r2SCAN run on cubic Mg₂Sn, crystal structure from r2SCAN with D4 dispersion finished: electronic part of the relative permittivity (ε_el) = 15.0; vs measured: electronic permittivity = 15.5
vdW-DF-cx run on δ′-LiAl₃ [Pm-3m] finished: B_0 = 65 GPa
HSEsol run on D-type Er₂S₃ finished: unit cell dimension a = 9.996 Å, unit-cell parameter b = 3.938 Å, c-axis lattice parameter = 17.276 Å, β angle = 98.70 °
HISS run on Cs2ZnGe3S8 [P21/c], on the r2SCAN+rVV10 structure (remark: it relaxed far from the starting structure) finished: calculated E_gap = 3.7 eV; vs measured: Cs2ZnGe3S8 (phase not stated): band gap = 3.32 eV
optB86b-vdW run on eulytite (Bi₄Si₃O₁₂) finished: ΔE_f = -2.1 eV/atom
BLYP run on orthorhombic Ba₂BiFeS₅ [Pnma] finished: cell volume per atom = 30 Å^3/atom; vs measured: volume = 26.52 Å³/atom (293 K, diffraction)
r²SCAN+rVV10 run on β-NaFeO2-type LiGaS₂ finished: unit cell dimension a = 6.503 Å, unit-cell parameter b = 7.829 Å, c-axis lattice parameter = 6.217 Å; vs measured: a = 6.519, b = 7.872, c = 6.238 Å (diffraction, on the paper's own axes)
vdW-DF3-opt2 run on rock-salt VO [Fm-3m] finished: longitudinal sound speed = 7.61 km/s, speed of sound (shear) = 4.22 km/s, Debye temperature θ_D = 636 K; vs measured: Debye temperature = 614 K
PBE run on orthorhombic Ba₅(BO₃)₃F [Pnma] finished: ΔE_f = -2.9 eV/atom
RPBE run on FeSiO3 [Pbca] finished: cell volume per atom = 13 Å^3/atom; vs measured: volume = 10.94 Å³/atom (diffraction)
LAK run on monoclinic TiS₃ [P2₁/m] finished: cell volume per atom = 20 Å^3/atom; vs measured: volume = 18.12 Å³/atom (293 K, diffraction)
PBE+D3 run on cubic HgF₂ [Fm-3m] finished: ΔE_f = -1.4 eV/atom; vs measured: formation enthalpy = -400 kJ/mol, or -1.38 eV/atom (298 K)
HSE06+D3 run on alpha-KLuW₂O₈ finished: cell volume per atom = 13 Å^3/atom; vs measured: volume = 12.85 Å³/atom (293 K, diffraction)
LAK run on GdRu2 [P63/mmc] finished: Gd spin moment = 7.33 Bohr magnetons, Ru spin moment = 1.27 Bohr magnetons
MS2 run on L12 LaPd₃ finished: ΔE_f = -0.8 eV/atom
r²SCAN+D3 run on MgCu2-type CeAl₂ finished: unit cell dimension a = 7.932 Å; vs measured: a = 8.05 Å (diffraction)
revPBE run on orthorhombic CdSb [Pbca] finished: C33 = 57.6 GPa, C44 = 13.0 GPa, C66 = 17.6 GPa
PBEsol run on cubic perovskite KMnF₃ [Pm-3m] finished: calculated E_g (direct) = 2.45 eV
PBE0 run on monoclinic SnNb₂O₆ [C2/c] finished: cell volume per atom = 13 Å^3/atom; vs measured: volume = 12.87 Å³/atom (diffraction)
MS2 run on monoclinic Li₂In₂SiSe₆ [Cc] finished: unit cell dimension a = 12.710 Å, unit-cell parameter b = 7.424 Å, c-axis lattice parameter = 12.636 Å, β angle = 109.68 °; vs measured: a = 12.621, b = 7.379, c = 12.58 Å (single crystal, 296 K, single-crystal diffraction, on the paper's own axes)
PBE0 run on tetragonal Na3PS4 [P-421c] finished: calculated E_g (direct) = 4.17 eV; vs measured: band gap = 4.05 eV (powder, UV-vis diffuse reflectance)
SCAN run on AlSb (remark: without LO-TO splitting) finished: highest-frequency Γ mode without LO–TO splitting = 318 cm⁻¹; vs measured: highest zone-centre phonon = 319 cm⁻¹ (infrared reststrahlen reflectivity)
PBE run on W finished: isotropic modulus of rigidity = 150 GPa, E_iso = 387 GPa, orientation-averaged Poisson's ratio = 0.289, C11 = 520 GPa, C12 = 198 GPa, C13 = 198 GPa; vs measured: shear modulus = 150 GPa, Young's modulus = 407 GPa (bcc, 293 K), Poisson's ratio = 0.281 (295 K, from ultrasonic elastic constants), C11 = 512.6 GPa (single crystal, 293 K, ultrasonic), C12 = 198 GPa (bcc, single crystal, 298 K)
HSEsol run on orthorhombic Th₂S₃ [Pnma] finished: cell volume per atom = 23 Å^3/atom; vs measured: volume = 23.61 Å³/atom (diffraction)